| Formula | Space group | System | Functional | Remark | Result | observed |
|---|---|---|---|---|---|---|
| HFeO$_2$ | Pnma | - | DFT-PBE | - | net magnetization 0.25 Bohr magnetons per atom | - |
| AgCu$_5$Sn$_6$ | P$\bar{3}$m1 | - | DFT-r2SCAN | - | V/N 19.4 Å³ per atom | - |
| GeSc$_2$Te$_4$ | I$\bar{4}$m2 | - | DFT-PBEsol | - | V/N 28.0 Å³ per atom | - |
| SnO2 | P6422 | - | LAK | - | calculated direct band gap 2.603 eV | SnO2 (P42/mnm): band gap 3.6 eV (n-type) |
| In$_8$Se$_5$S$_3$ | Cm | - | PBE+D3(BJ) | - | calculated direct band gap 0.555 eV | - |
| B1 MgSe | - | - | DFT-r2SCAN | - | length of lattice vector a 5.472 angstrom; calculated density 4.186 g/cc; mean distance to the closest neighbouring atom 2.736 angstrom | a = 5.462 Å (rock salt), density 4.2 g/cm³ (rock salt) |
| B1 LaP | - | - | DFT-PBEsol | without LO-TO splitting | highest phonon wavenumber at q = 0 (without LO–TO splitting) 169 cm^-1 | - |
| α-GeTe | - | - | DFT (LDA) | - | V/N 25.7 Å³ per atom | GeTe (Fm-3m): volume 27.27 Å³/atom (diffraction) |
| HS | Fm$\bar{3}$m | - | DFT (LDA) | - | V/N 9.0 Å³ per atom | - |
| Na$_3$In$_2$Cl$_5$ | C2/m | - | DFT-PBEsol | - | calculated direct band gap 2.905 eV | - |
| TaNbCN | R3m | +2.25% shear strain between [1-100] and [0001] | DFT-r2SCAN | - | electronic density of states near the Fermi level (within about 0.2 eV) 0.266 states/eV per atom; mean carrier speed at the Fermi energy 8.136 10⁵ m/s; strain energy per atom 3.278 meV per atom; stress in shear 4.254 GPa | - |
| TiTa$_2$Si$_6$ | C222 | +1.6% uniaxial strain along [100] | DFT-r2SCAN | - | electronic density of states near the Fermi level (within about 0.2 eV) 0.221 states/eV per atom | - |